DFT results

Task: estimate the LDA result for CdHgSTe [R3m, no. 160] (remark: doubtful: it includes the strain energy of another functional's geometry).
Answer: formation energy -0.27 eV per atom

Q: What does r²SCAN give for Fe2Cu4PtNi [Amm2, no. 38]?
A: The formation energy is -0.01 eV per atom.

Task: estimate the GGA-PBEsol result for ordered Sc0.6Ga0.4N [C2/m, no. 12].
Answer: formation energy -1.27 eV per atom

Task: estimate the PET-MAD-S 1.6 (machine-learned potential) result for In2GaSeS3 [P3m1, no. 156] (remark: doubtful: it includes the strain energy of another functional's geometry).
Answer: formation energy -0.65 eV per atom

Task: estimate the LDA result for NaO3Br [P213, no. 198] (remark: doubtful: it includes the strain energy of another functional's geometry).
Answer: formation energy -0.95 eV per atom
Experimentally, NaO3Br (P213) has a formation enthalpy of -334.1 kJ/mol (298.15 K, National Bureau of Standards evaluation of thermochemical measurements).

Q: What does PET-OMat-S+D3(BJ) (machine-learned potential) give for a 2D slab of tetradymite-type Bi2Te2Se [R-3m, no. 166] (1 monolayer)?
A: The formation energy is -0.23 eV per atom.

Task: estimate the PET-OMat-S (machine-learned potential) result for PtNiCuAl3 [R3m, no. 160].
Answer: formation energy -0.33 eV per atom

Task: estimate the PW91 result for HgMg5S4Se2 [Cm] (remark: doubtful: it includes the strain energy of another functional's geometry).
Answer: formation energy -1.23 eV per atom

Q: What does MACE-MPA-0+D3(BJ) (machine-learned potential) give for a 2D slab of AlIn4GaSe6?
A: The formation energy is -0.49 eV per atom.

Task: estimate the MACE-MPA-0 (machine-learned potential) result for a 2D slab of RuPd4AlI2 [I4/mmm, no. 139] (1 monolayer) (remark: doubtful: it includes the strain energy of another functional's geometry).
Answer: formation energy -0.31 eV per atom

Q: What does LDA give for a sheet of KYF2I2 [R3m] (1 layer)?
A: The formation energy is -2.57 eV per atom.

Q: What does GGA-PBEsol give for Ga3P2Sb [Imm2] (remark: doubtful: it includes the strain energy of another functional's geometry)?
A: The formation energy is -0.26 eV per atom.

Task: estimate the optB86b-vdW result for HfTaSe3Te [Pm, no. 6] (remark: doubtful: it includes the strain energy of another functional's geometry).
Answer: formation energy -0.91 eV per atom

Task: estimate the PET-OMAD-S+D3(BJ) (machine-learned potential) result for WMoS2Se2 [Pm, no. 6].
Answer: formation energy -0.85 eV per atom

Q: What does MACE-MPA-0+D3(BJ) (machine-learned potential) give for a sheet of HfZrS2Se2 [Cm] (1 layer)?
A: The formation energy is -1.41 eV per atom.

Task: estimate the LDA result for ScSbSe2Te [R3m, no. 160].
Answer: formation energy -0.96 eV per atom